- Sn3 Y5 (space group P63/mcm): PBE+D3 formation energy per atom -0.82 eV per atom; vs observed: formation enthalpy = -582.4 kJ/mol (calorimetry)